Computed values

## rhombohedral Hf₂In₂N [R-3m], pressurized to 12 GPa
HSE12 results
computed E_gap: 0.00 eV

## rhombohedral NaLuS₂ (sodium lutetium sulfide) [R-3m]
mBJ results
computed E_gap: 3.57 eV

## rhombohedral ordered Sc₀.₅Al₀.₅N [R3m]
DFT-r2SCAN results
computed E_gap: 3.41 eV

## cubic K₂HfWO₆ [Fm-3m]
DFT-HSE06 results
computed E_gap: 3.39 eV

## hexagonal La₂LiZnSi₂ [P-6m2], fixed La₂CuZnSi₂ cell
DFT-HSE06 results
computed E_gap: 0.00 eV

## rhombohedral Pt₂Au₃ [R-3m], biaxial ε∥ = +1%, (0001) plane
DFT-PBEsol results
computed E_gap: 0.00 eV

## monoclinic Ca₂ZnO₂Br₂ [C2/m]
DD-RSH-CAM results
computed E_gap: 6.32 eV

## VPdGa [P-62m]
DFT-HSE06 results
computed E_gap: 0.00 eV

## monoclinic BaLi₂HfSe₃S [Cm]
DFT-PBEsol results
computed E_gap: 2.26 eV

## tetragonal La₃MnSb [P4mm]
HISS results
computed E_gap: 0.00 eV

## cubic Li₃Ga [Fm-3m]
WC results
computed E_gap: 0.00 eV

## cubic Tl₂VF₆ [Fm-3m], +1.6% uniaxial deformation along [111], cell otherwise fixed
optB88-vdW results
computed E_gap: 0.00 eV

## monoclinic La₂NdYPd₄ [Cm]
DFT-HSE06 results
computed E_gap: 0.00 eV

## rhombohedral Ba₂SrH₃O₃Br₃ [R3]
DFT-HSE06 results
computed E_gap: 5.52 eV

## La2NiIr [Cm]
HSE12 results
computed E_gap: 0.00 eV

## tetragonal RhPt₅ [P4/mmm]
DFT-HSE06 results
computed E_gap: 0.00 eV

## orthorhombic WCr₅ [Cmmm]
DFT-PBEsol results
remark: doubtful: it relaxed to a cell whose proportions differ from the given one's by over 8%
computed E_gap: 0.00 eV

## tetragonal ZrTaSi [I4/mmm], +4.5% [001]/[100] shear strain
optB88-vdW results
computed E_gap: 0.00 eV

## RbKO2 [C2/c]
DFT-HSE06 results
computed E_gap: 3.88 eV

## tetragonal AgGa₂AsTe₂ [I-4m2]
DFT-r2SCAN results
computed E_gap: 0.21 eV

## tetragonal Pt₅Ag₄ [I4/mmm]
DFT-PBEsol results
computed E_gap: 0.00 eV

## β-gallium(III) selenide, biaxial ε∥ = +1.5%, (010) plane
DFT (LDA) results
computed E_gap: 0.98 eV
lab value: unstrained Ga2Se3 (Cc): band gap 2.28 eV (optical absorption edge)

## rhombohedral Ti₂IrAl₃ [R-3m]
TPSS results
computed E_gap: 0.00 eV

## hexagonal YCu₂Al₃ [P6/mmm]
LDA+SOC results
computed E_gap: 0.00 eV